Computed values

Mn<sub>4</sub>Ir<sub>3</sub>Al(114) surface in I-4m2 by DFT-r2SCAN → work function Φ 4.75 eV
Ru2WO6 in P-421m by DFT-r2SCAN (remark: the magnetic order is undecided) → largest atom-resolved magnetic moment 0.77 Bohr magnetons, saturation magnetisation μ_0M_s 0.12 T, magnitude of the spin polarization at the Fermi level 42 %, energy gain of the FM state over the most stable alternative spin configuration -14 meV per magnetic atom
cesium borohydride (CsBH<sub>4</sub>) in F-43m by DFT-HSE06 → calculated E<sub>g</sub>^dir 6.91 eV
PbPo in Fm-3m, (110) surface by r2SCAN+rVV10 → E<sub>surf</sub> 0.41 J/m2
Sr<sub>5</sub>P<sub>2</sub>O<sub>2</sub> in Pbam by r2SCAN+rVV10 → calculated band-gap energy 1.70 eV
Na<sub>2</sub>RaSiO<sub>4</sub> in I-42m by DFT-r2SCAN → E<sub>f</sub> -2.63 eV/atom
BaCo<sub>4</sub>Pt<sub>2</sub> in P-3 by DFT-r2SCAN (remark: the magnetic order is undecided) → net spin moment 1.04 μB/atom
Er<sub>2</sub>Al<sub>3</sub>N<sub>5</sub> in Pca2<sub>1</sub> by DFT-r2SCAN → E<sub>f</sub> -1.75 eV/atom
Mg<sub>3</sub>NiSb in R3m by r2SCAN+rVV10 → atomic volume 21.3 Å³ per atom
AlSnAsO<sub>4</sub> in Pmc2<sub>1</sub> by r2SCAN+rVV10 → atomic volume 13.1 Å³ per atom
Sc<sub>2</sub>GaB<sub>2</sub> in P-6m2 by DFT-r2SCAN → theoretical density 4.29 g cm⁻³, ΔE vs. competing phases 117 meV/atom, E<sub>coh</sub> 5.35 eV/atom, DOS at E<sub>F</sub> 0.61 per eV per atom
Ga<sub>3</sub>TiO<sub>6</sub> in P-1 by r2SCAN+U+rVV10 → E<sub>f</sub> -2.42 eV/atom
CoFeInO<sub>4</sub> in R3m by r2SCAN+U → calculated E<sub>g</sub>^dir 1.36 eV
zinc germanium nitride (ZnGeN<sub>2</sub>) in P3m1 by DFT-r2SCAN → net spin moment 0.00 μB/atom
Sr<sub>3</sub>Nb<sub>2</sub>As<sub>4</sub> in Pnma by DFT-r2SCAN → theoretical density 4.99 g cm⁻³, ΔE vs. competing phases 137 meV/atom, E<sub>coh</sub> 4.27 eV/atom, DOS at E<sub>F</sub> 0.22 per eV per atom
Li<sub>10</sub>Ni<sub>7</sub>Co<sub>3</sub>O<sub>20</sub> in C2/m by r2SCAN+U → bulk elastic modulus 139 GPa
Ni<sub>2</sub>Sc<sub>2</sub>O<sub>5</sub> in P-3 by r2SCAN+U → net spin moment 0.00 μB/atom
Ag2MoPd in P21/m, No. 11 by DFT-r2SCAN → atomic volume 16.3 Å³ per atom
VCrMn<sub>4</sub>Co<sub>6</sub>B<sub>6</sub>(100) surface in Pm by DFT-r2SCAN → E<sub>surf</sub> 2.82 J/m2
TcCo<sub>3</sub> in P6<sub>3</sub>/mmc by DFT-r2SCAN → bulk elastic modulus 225 GPa
SrMg<sub>4</sub>O<sub>5</sub> in Immm by DFT-r2SCAN → net spin moment 0.00 μB/atom
thorium diselenide (ThSe<sub>2</sub>) in P-62m by DFT-r2SCAN → atomic volume 25.6 Å³ per atom; vs measured: ThSe2 (Pnma): volume 25.41 Å³/atom (diffraction)
La<sub>2</sub>Sn<sub>2</sub>O<sub>5</sub> in P2<sub>1</sub>/m by r2SCAN+rVV10 → theoretical density 6.32 g cm⁻³, ΔE vs. competing phases 70 meV/atom, E<sub>coh</sub> 6.02 eV/atom
KSr<sub>5</sub>Ti<sub>4</sub>NbVN<sub>12</sub> in P4mm by DFT-r2SCAN → largest atom-resolved magnetic moment 0.44 Bohr magnetons, saturation magnetisation μ_0M_s 0.00 T, magnitude of the spin polarization at the Fermi level 0.00 %, energy gain of the FM state over the most stable alternative spin configuration -50.7 meV per magnetic atom